Experiment gives SrCu2O2 (I41/amd) a band gap of 3.3 eV (298 K). Within HSE06, SrCu2O2 (space group I4_1/amd, #141) is found to have a calculated band gap of 3.2 eV.

Within r²SCAN, XeF2 (space group I4/mmm, #139) (pressure: 2 GPa) is found to have a calculated band gap of 3.2 eV.

Within r²SCAN, Nb5Co (space group Cmmm, #65) is found to have a cell volume per atom of 17 Å3/atom.

CaRuO4 (space group I4_1/amd, #141) was studied in SCAN, where its magnetization M equals 0.0 μ_B/atom.

Within HSE06, Ir2NbGe2 (space group I4/mmm, #139) is found to have a minimum optical phonon frequency ω_min at the Γ point (imaginary modes negative) of 32.80 cm-1.

TiGeSe (space group P4/nmm, #129) was studied in PBEsol+DMFT, where its maximum long-time d-shell magnetic moment in the paramagnetic phase equals 0.103 μB, its maximum instantaneous local moment of a d shell equals 1.573 μB and its mass enhancement m*/m equals 1.145.

Te (space group P3_121, #152) (under uniaxial strain of +2.4% in the [0001] direction) was studied in r²SCAN, where its strain energy equals 2.624 meV atom⁻¹ and its σ_uniaxial (tensile > 0) equals 0.997 GPa.

MoIr2Co (space group Ama2) (+3% uniaxial strain along [100]) was studied in PET-OMat-S (machine-learned potential), where its strain energy equals 16.26 meV atom⁻¹ and its σ_uniaxial (tensile > 0) equals 12.46 GPa.

Within OFR2, Sc3Sb2Te (space group P-3m1) is found to have a cell volume per atom of 25 Å3/atom.

Experiment gives unstrained CdS (F-43m) a volume of 24.81 Å³/atom (diffraction). zinc-blende CdS (space group F-43m, #216) (under uniaxial strain of +3% in the [110] direction) was studied in Stillinger-Weber (force field), where its cell volume per atom equals 25 Å3/atom.

TeS2 (space group P4_12_12, #92) was studied in HSE06, where its ρ_calc equals 3.830 g/cm3, its mean nearest-neighbor separation equals 2.364 Å, its unit cell dimension a equals 6.115 Å, its c-axis lattice parameter equals 8.893 Å and its average of the 2 shortest interatomic distances from the S site equals 2.516 Å.

D019 Fe3Ga (space group P6_3/mmc, #194) was studied in PBEsol, where its unit cell dimension a equals 5.096 Å, its c-axis lattice parameter equals 4.115 Å, its ρ_calc equals 8.513 g/cm3 and its mean nearest-neighbor separation equals 2.470 Å.